Calculated properties

We ran DD-RSH-CAM on Ga substituting for Al in K2Al2O3F2 (C2/m) (12.5% Ga) and found that its calculated largest spacing between adjacent energy levels near the Fermi level is 8.938 eV and its calculated occupied-unoccupied gap is 8.938 eV.
We ran hybrid DFT (HSE06) on cubic beryllium oxide (BeO) (F-43m, No. 216) and found that its calculated largest spacing between adjacent energy levels near the Fermi level is 8.696 eV and its calculated occupied-unoccupied gap is 8.696 eV. In the lab, BeO (wurtzite, P63mc) shows a band gap of 10.6 eV.
We ran DFT-LDA on S substituting for O (site 3 of 4) in Ge3PO4F3 (P1) (12.5% S) and found that its calculated largest spacing between adjacent energy levels near the Fermi level is 3.485 eV and its calculated occupied-unoccupied gap is 3.485 eV.
We ran DFT (PBEsol) on a sheet of HfZrS2Se2 and found that its calculated largest spacing between adjacent energy levels near the Fermi level is 0.573 eV and its calculated occupied-unoccupied gap is 0.573 eV.